Computed values

[DFT-PBEsol] rhombohedral LiSmS2 (#166), under +3.38% shear between [0001] and [11-20] (remark: without LO-TO splitting): maximum zone-center phonon frequency (no LO-TO splitting) = 272 1/cm
[GW (G0W0 from PBEsol)] B2 NiMn (Pm-3m): average DOS within approximately ±0.2 eV of the Fermi level = 0.696 states/eV per atom, spin polarization ratio near the Fermi energy = -43.67 %
[WC] ZnCdSn3O8 (Cm): ΔE_f = -1.5 eV atom⁻¹
[PBEsol+U] rhombohedral CaNi3 (#166): average DOS within approximately ±0.2 eV of the Fermi level = 0.973 states/eV per atom, mean magnitude of the group velocity on the Fermi surface = 2.746 10⁵ m/s
[SCAN] trigonal In5AlP4As2 (#156), +2.4% (0001) biaxial strain: calculated direct band gap = 0.690 eV
[DSH] rhombohedral MgCd3S2Se2 (#160), +1% (0001) biaxial strain: calculated direct band gap = 1.599 eV
[DFT-PBEsol] orthorhombic Ca3ZnO4 (#65), uniaxial [001] strain of -1.6%: strain-induced change in total energy = 1.568 meV per atom, axial stress under uniaxial loading (tensile positive) = -2.559 GPa
[r²SCAN+SOC] orthorhombic Rb4AlGa3Si2Ge2 (#44), +2.4% [001] uniaxial strain, lateral dimensions fixed: calculated E_gap = 0.3 eV
[DFT (r2SCAN)] Rb2AgBiCl6 (Fm-3m): CBM effective mass = 0.38 m0
[MACE-MPA-0 (machine-learned potential)] In4NAs3 (Amm2), -2.25% biaxial strain in the (001) plane, other dimensions held (remark: without LO-TO splitting): maximum zone-center phonon frequency (no LO-TO splitting) = 436 1/cm
[hybrid DFT (HSE06)] orthorhombic LaCuZn2Al (#44) (remark: doubtful: it includes the strain energy of another functional's geometry): ΔE_f = -0.4 eV atom⁻¹
[DFT-PBEsol] hexagonal strontium disilicide (#194): ρλ perpendicular to the c-axis = 13.81 10⁻¹⁶ Ω m², ρλ figure of merit for c-axis transport = 26.84 10⁻¹⁶ Ω m², ν_H = 0.300, isotropic aggregate V_P = 5.159 km/s, speed of sound (shear waves, polycrystal) = 2.758 km/s, Debye temperature Θ_D from the average sound velocity = 326.2 K; vs measured: SrSi2 (P4332): Debye temperature = 380 K (polycrystal, from elastic constants, quoted from Hashimoto et al.)
[MVS] BaCaZnSe3 (Cmcm): CBM effective mass = 0.44 m0
[DFT-PBEsol] trigonal Mn2FePt9 (#164): atomic volume = 14 A^3/atom
[DFT-PBEsol] tetragonal Al2Se5 (#87), uniaxial [100] strain of +2%: softest optical mode frequency at q = 0 (negative if unstable) = 97.90 1/cm, average high-frequency dielectric constant = 9.855, direction-averaged n(0) = 3.139
[DFT (r2SCAN)] B2NSb (R3m) (remark: without LO-TO splitting): maximum zone-center phonon frequency (no LO-TO splitting) = 1122 1/cm
[DFT (r2SCAN)] W2TaMo3 (P4mm), on the lattice of Ti2TaMo3: electrical resistivity at 300 K = 5 μΩ·cm
[PET-OMat-S (machine-learned potential)] Ti3Ag (Pm-3n), -2% biaxial strain in the (001) plane: atomic volume = 16 A^3/atom; vs measured: unstrained Ti3Ag (P4/mmm): volume = 17.31 Å³/atom (diffraction)
[DFT (r2SCAN)] tetragonal zirconium monosulfide (#129), +1% (001) biaxial strain: a = 3.636 Å, unit-cell edge length c = 5.510 Å, theoretical density = 5.620 g/cm^3, mean nearest-neighbour (NN) spacing = 2.640 Å, shortest S–X distance (X in the first shell) = 2.640 Å, largest S–ligand distance in the first coordination shell = 2.839 Å; vs measured: unstrained ZrS (P4/nmm): a = 3.55, c = 6.31 Å (diffraction)
[DFT-PBEsol] trigonal BAl5N4P2 (#156): ΔE_f = -1.0 eV atom⁻¹
[DFT (r2SCAN)] orthorhombic CeIrGa3 (#42): average DOS within approximately ±0.4 eV of the Fermi level = 1.483 states/eV per atom
[HISS] monoclinic Pb6SSe5 (#12), -1% (100) biaxial strain: calculated direct band gap = 0.852 eV, strain-induced change in total energy = 1.498 meV per atom, mean in-plane stress σ_∥ (positive = tensile) = -0.846 GPa
[WC] monoclinic Ca4CdCuO6 (#12) (remark: doubtful: the run may have ended in a false, metastable or unconverged electronic or spin state): ΔE_f = -2.4 eV atom⁻¹
[LMBJ] cubic Ni4SnSiO8 (#216): maximum spin magnetic moment on a single atom = 1.796 μB